Simulation summary

With DFT (r2SCAN), we obtain for a (102)-oriented surface of La3NS3 (space group Pnma) a surface energy γ of 0.61 J/m². With DFT (PBEsol), we obtain for Mg2B (space group P-3m1) a formation energy from the elements of -0.05 eV atom⁻¹. With DFT (r2SCAN), we obtain for Fe6Ga (space group R-3m) an E_p,mid/E_p,max of the three principal plasma energies of 1, a planar-surface α_s of 38 %, a visible light transmittance of a film 10 nm thick of 26 %, a Q_LSP (−ε′/ε″) at 300 nm of 0.607, a reflectance (300 nm) of 59 % and a difference in reflectivity between polarization directions at a wavelength of 300 nm of 2 points. With r2SCAN+rVV10, we obtain for Sc3SbO (space group Pm-3m) a bulk modulus B of 112 GPa. Calculations on Fe5Ni2 (space group I4/mmm) with Meep, on r2SCAN yield a wire-grid polarisation extinction ratio for 248 nm light of 21.6 dB and a wire grid polarizer transmission (248 nm) of 49 %. Calculations on LiCrP2O7 (space group C2) (temperature: 300) with Boltzmann equation in the hybrid HSE06 (remark: without scattering by spins) yield an average lattice thermal conductivity at 300 K from the Boltzmann transport equation (HSE06) of 4.22 W m-1 K-1, a lowest directional lattice thermal conductivity at 300 K from the Boltzmann transport equation with HSE06 of 2.98 W m-1 K-1 and a ratio of maximum to minimum directional lattice thermal conductivity at 300 K from the Boltzmann transport equation with HSE06 of 1.86. Calculations on Ba2ZnN2 (space group I4/mmm) with rev-vdW-DF2 yield a formation energy from the elements of -0.60 eV atom⁻¹. With Boltzmann equation in r2SCAN+U, we obtain for NaMn(CO3)2 (space group P-1) an off-diagonal share of the phonon thermal conductivity at 300 K in an r2SCAN+U BTE calculation of 5.62 % and a mean relative phonon linewidth at 300 K (BTE, r2SCAN+U) of 1.94 %. With r2SCAN+rVV10, we obtain for ZrTe4 (space group P4/mcc) a thermal-conductivity-weighted median phonon mean free path at 300 K from r2SCAN BTE calculations of 55.1 nm and a Γ_4ph/Γ_total of heat-carrying phonons at 300 K (r2SCAN, BTE) of 3.0 %. With r2SCAN, intrinsic part, bands filled at 300 K, we obtain for WRu2 (space group Cmcm) a r2SCAN spin Hall conductivity with spin polarization parallel to the spin current of 274 ħ/e S/cm and a spin Hall conductivity (r2SCAN) of -167 ħ/e S/cm. With r2SCAN with the coupling to phonons, we obtain for ZrNb2C3 (space group P-3m1) (spin-orbit: if heavy) a r2SCAN electronic specific heat coefficient γ, including any spin-orbit correction of 6.64 mJ/(mol K²). Calculations on a (01-11)-oriented surface of Sr3CaIr2O9 (space group P-3m1) with DFT (r2SCAN) (remark: perhaps lowered by a distortion) yield a surface energy γ of 1.16 J/m². With Boltzmann equation in r2SCAN, we obtain for Be2InSbN4 (space group Pmn2_1) a ratio of coherence conductivity κ_c to total lattice thermal conductivity κ_L at 300 K (BTE with the r2SCAN functional) of 1.95 %, a ratio of maximum to minimum directional lattice thermal conductivity at 300 K from the Boltzmann transport equation with the r2SCAN functional of 1.36, a lowest principal lattice thermal conductivity at 300 K from the phonon Boltzmann equation with r2SCAN force constants of 9.85 W m-1 K-1, an average frequency-normalised phonon broadening at 300 K at the r2SCAN level of 1.5 % and an orientationally averaged κ_lat at 300 K from r2SCAN of 11.82 W m-1 K-1. With r2SCAN+rVV10, we obtain for In2AlAsSe3 (space group P1) (temperature: 300) a r2SCAN Boltzmann-transport lattice thermal conductivity κ_l along the best-conducting direction at 300 K of 5.76 W m-1 K-1, a direction-averaged phonon thermal conductivity of the isotopically pure crystal at 300 K from the Boltzmann transport equation with r2SCAN of 5.44 W m-1 K-1, a Γ_4ph/Γ_total of heat-carrying phonons at 300 K (r2SCAN, BTE) of 7.6 %, a thermal-conductivity-weighted median phonon mean free path at 300 K from r2SCAN BTE calculations of 92.3 nm, a r2SCAN phonon thermal conductivity in the a direction at 300 K from Boltzmann transport theory of 5.52 W m-1 K-1 and a b-axis κ_l at T = 300 K obtained by solving the BTE with the r²SCAN functional of 5.65 W m-1 K-1. Calculations on Y2BeO4 (space group Pnma) with hybrid DFT (HSE06) yield a computed E_g^dir of 5.76 eV. Calculations on the (31-2) surface of ZnNi4O5 (space group C2/m) with r2SCAN+U yield a surface energy γ of 1.07 J/m². Calculations on LiSrP (space group P6_3/mmc) with a thermal average over PBEsol's bands (fitted to HSE06's) yield an electron conductivity mass m*_c from the HSE06 band structure of 0.474 m₀. With r2SCAN+rVV10, with independent particles, we obtain for PmMgIn2 (space group Fm-3m) a k (film, λ = 193 nm) of 1.69, a refractive index n of the film at 193 nm of 0.68 and a film thickness required to reach an optical density of 3 at 193 nm of 69 nm. With DFT (r2SCAN), we obtain for AlF3 (space group Pm-3m) a computed energy band gap of 8.66 eV. When AlF3 (R-3c) is measured, the band gap is 11.0 eV (approximate value). With DFT (r2SCAN), we obtain for a (10-11)-oriented surface of η-TiNi3 (space group P6_3/mmc) (without spin polarization) a surface energy γ of 2.68 J/m². With DFT (r2SCAN), we obtain for TaMn3Ni12 (space group P4/mmm) (remark: the magnetic order is undecided) a maximum local magnetic moment of 3.64 Bohr magnetons, a magnetic polarization J of 1.05 T, an absolute spin polarisation at the Fermi level of 9 % and a FM stabilisation energy against the most favourable competing order of 0.0 meV per magnetic atom. With HSE06+D3, we obtain for YIn3S6 (space group P2_1/m) a formation energy from the elements of -1.15 eV atom⁻¹. Calculations on Ho2CdH2 (space group I4/mmm) with DFT (r2SCAN) (remark: 4f moments left out) yield a magnetic moment of 0.00 Bohr magnetons per atom. Calculations on YPb3 (space group Pm-3m) with r2SCAN, with independent particles yield a k (film, λ = 365 nm) of 3.17 and a refractive index n of the film at 365 nm of 1.58. Calculations on Lu3AlO6 (space group R-3) with DFT (r2SCAN) yield a computed energy band gap of 4.93 eV. With hybrid DFT (HSE06), we obtain for BaCoTeO6 (space group P312) a computed E_g^dir of 3.07 eV. With DFT (r2SCAN), we obtain for D022 HfGa3 (space group I4/mmm) a formation energy from the elements of -0.42 eV atom⁻¹. Measurements on it find a formation enthalpy of -169.6 kJ/mol (298 K, direct synthesis calorimetry). With DFT (r2SCAN), we obtain for BaAg2GeS4 (space group P3121) a volumetric mass density of 4.68 g cm⁻³, a decomposition energy (negative if stable) of -29 meV per atom and a cohesive energy per atom of 3.85 eV atom⁻¹. When BaAg2GeS4 (tetragonal, I-42m) is measured, the density is 4.898 g/cm³ (calculated from X-ray cell). Calculations on Heusler Pd2MnSn with DFT (r2SCAN) yield a maximum local magnetic moment of 4.21 Bohr magnetons, a magnetic polarization J of 0.78 T and an absolute spin polarisation at the Fermi level of 10 %. In experiments on it, the ordered moment is 4.2 μB (for Mn) and the saturation moment per atom is 1.06 μB (L2_1). With r2SCAN+rVV10, we obtain for MgHgS2 (space group P-4m2) a shear modulus G of 16 GPa and a Young's modulus (Y) of 45 GPa. With DD-r2SCANH with spin-orbit coupling, we obtain for orthorhombic LaInO3 (space group Pnma) a computed energy band gap of 5.24 eV. Calculations on Ag2NiGeO4 (space group P2/m) with r2SCAN+U yield a formation energy from the elements of -1.17 eV atom⁻¹.